Crystal, Space group, Functional, Photon energy at which the absorption coefficient reaches 10 μm⁻¹ [eV], Optical reflectivity at a wavelength of 589 nm [%], Refractive index n (λ = 589 nm), Optical extinction coefficient at a wavelength of 589 nm, Refractive index n (λ = 193 nm), Optical extinction coefficient at a wavelength of 193 nm, observed
tetragonal AISe, -, GW (G0W0 from HSE06), 2.304, 24.02, 2.867, 0.374, 2.268, 1.466, "refractive index = 2.62 (chalcopyrite, at 10600 nm)"
tetragonal bismuth(III) oxybromide, #129, evGW0@r2SCAN, 5.029, 16.78, 2.388, 0.000, 3.483, 1.689, "BiOBr (layered BiOBr, P4/nmm): refractive index = 2.2 (nanostructure, at 1550 nm, in the basal plane, spectral ellipsometry)"